We ran PET-OMat-S (machine-learned potential) on CuPdCo₄ (P-6, no. 174) and found that its formation energy from the elements is 0.09 eV per atom.

When CoRu₂Ta (Pmm2, no. 25) is calculated with r2SCAN, the V/N is 13.6 Å³/atom.

When BiMn₃ (Cmcm, no. 63) is calculated with r2SCAN, the formation energy from the elements is 0.07 eV per atom.

When CuCo₂Ca₂ (Immm, no. 71) (parallel spins) is calculated with N12 (remark: doubtful), the magnetic moment per atom is 0.28 Bohr magnetons per atom.

We ran HSE06 on Ga₃ZnFe₄ (R-3m, no. 166) and found that its density of electronic states g(E) within roughly 0.2 eV on either side of the Fermi level is 0.291 states/eV per atom, its spin polarisation of the electronic states near the Fermi level is -38.14 % and its largest single-site spin moment (m_max) is 2.951 μ_B.

We ran r2SCAN+D3(BJ) on C18H8N4O2 (P21/c) and found that its unit-cell edge length b is 9.004 Å, its unit-cell parameter c is 18.42 Å, its density is 1.679 g/cm^3, its average nearest-neighbor distance is 1.191 Å, its ∠(a, c) of the conventional cell is 98.64 deg and its shortest H–neighbor distance in the first coordination shell is 1.081 Å. In the lab, it shows b = 9.071 Å (single crystal, 296 K, single-crystal X-ray diffraction, on the paper's own axes).

We ran mTASK on PtPd₄Mn (C2/m, no. 12) ((001) in-plane biaxial strain of +2%) and found that its density of electronic states g(E) within roughly 0.4 eV on either side of the Fermi level is 0.906 states/eV per atom and its largest single-site spin moment (m_max) is 4.438 μ_B.

We ran revPBE0 on ordered BaS₀.₂₅Se₀.₇₅ (R-3m, no. 166) and found that its calculated bandgap energy is 3.66 eV.

We ran r2SCAN+SOC on UV2 (Fd-3m) (+1.5% uniaxial strain along [001]) and found that its V/N is 16.1 Å³/atom.

When RbCl (R3m) is calculated with HSE06, the unit-cell parameter a is 4.599 Å, the unit-cell parameter c is 24.17 Å, the density is 2.721 g/cm^3 and the average nearest-neighbor distance is 3.321 Å. In experiments on RbCl (NaCl type, Fm-3m), the density is 2.76 g/cm³.

We ran GLLB-SC on cubic PbCsF₃ and found that its hole eff. mass (directional harmonic avg.) is 0.434 m₀.

We ran PBEsol on KO₃Br (P2₁/m, no. 11) and found that its V/N is 18.4 Å³/atom. Experiment gives KO3Br (R3m) a volume of 16.95 Å³/atom (diffraction).

We ran MACE-MPA-0 (machine-learned potential) on ZnSc₂CSn (P4/mmm, no. 123) and found that its bulk modulus B0 is 84 GPa.

We ran r2SCAN+rVV10 on Co₅Ru₂ (R-3m, no. 166) and found that its density of electronic states g(E) within roughly 0.2 eV on either side of the Fermi level is 0.933 states/eV per atom, its spin polarisation of the electronic states near the Fermi level is -43.61 % and its largest single-site spin moment (m_max) is 1.984 μ_B.

We ran r2SCAN on La2Ir4GaSn3 (P-4m2) and found that its density is 11.50 g/cm^3, its average nearest-neighbor distance is 2.767 Å, its unit-cell parameter a is 4.423 Å, its unit-cell parameter c is 10.87 Å and its mean first-shell distance at the Sn site is 2.625 Å.

When Al₆Sr (P4/mmm, no. 123) is calculated with rMS-RPBEl, the V/N is 22.5 Å³/atom.

We ran LDA on AlZnZr₂ (Pmmm, no. 47) and found that its density of electronic states g(E) within roughly 0.2 eV on either side of the Fermi level is 0.674 states/eV per atom and its mean Fermi velocity ⟨vF⟩ is 3.756 10⁵ m/s.

We ran r2SCAN on CoRbO₆Cl (P312, no. 149) and found that its V/N is 13.3 Å³/atom.

When Cu₂GeTe₃ (Fdd2, no. 43) is calculated with PBEsol, the density of electronic states g(E) within roughly 0.4 eV on either side of the Fermi level is 0.267 states/eV per atom and the relative energy E_rel (reference: Cc structure) is 1.12 meV per atom.

We ran OFR2 on CuNi₄Sc (F-43m, no. 216) and found that its formation energy from the elements is -0.31 eV per atom.

We ran PBEsol+SOC on UCoBa₂O₆ (Fm-3m, no. 225) and found that its largest single-site spin moment (m_max) is 2.458 μ_B and its maximum magnitude of the site-projected orbital moment is 0.262 μ_B.

We ran WC on Ag₂KAsCl₆ (R-3, no. 148) and found that its electron band mass is 1.05 m₀.

We ran HSE06 on Cd₅Ru₆P (Immm, no. 71) and found that its magnetic moment per atom is 0.45 Bohr magnetons per atom.

We ran r2SCAN on Pb₃Ru₇ (C2/m, no. 12) and found that its mean first-shell distance at the Pb site is 2.939 Å.

We ran PBEsol on cubic GaLaO₃ and found that its calculated bandgap energy is 3.33 eV. In experiments on GaLaO3 (orthorhombic perovskite, Pnma), the band gap is 4.4 eV.

We ran r2SCAN+rVV10 on ordered Ge₀.₅Sn₀.₅S₀.₅Se₁.₅ (Cm, no. 8) and found that its electron band mass is 0.38 m₀.

When AlTa (Pm-3m, no. 221) is calculated with r2SCAN+SOC, the density of electronic states g(E) within roughly 0.2 eV on either side of the Fermi level is 0.898 states/eV per atom.

When Ba3SrGe2O6 (P-3m1) is calculated with PBEsol, the V/N is 18.2 Å³/atom.

We ran WC on L12 Cu₃Pd (Pm-3m, no. 221) (uniaxially strained by -0.75% along [110]) (remark: doubtful: the k-mesh, or the interpolation on it, may be too coarse) and found that its density of electronic states g(E) within roughly 0.2 eV on either side of the Fermi level is 0.370 states/eV per atom and its mean Fermi velocity ⟨vF⟩ is 7.018 10⁵ m/s.

We ran PBEsol on AgYHfMg (P4mm, no. 99) and found that its wavenumber of the lowest-lying optical phonon at the Brillouin zone centre (negative if imaginary) is 93.89 cm⁻¹, its R at 589 nm is 60.65 %, its index of refraction n for 589 nm light is 2.746, its imaginary part of the refractive index at 589 nm is 3.725, its index of refraction n for 193 nm light is 1.082 and its imaginary part of the refractive index at 193 nm is 1.688.

We ran r2SCAN on Pb3SnSe4 (I4/mmm) and found that its formation energy from the elements is -0.61 eV per atom.

We ran MACE-MPA-0 (machine-learned potential) on Ba₂HgAsBi (Cmc2₁, no. 36) and found that its wavenumber of the lowest-lying optical phonon at the Brillouin zone centre (negative if imaginary) is 32.32 cm⁻¹.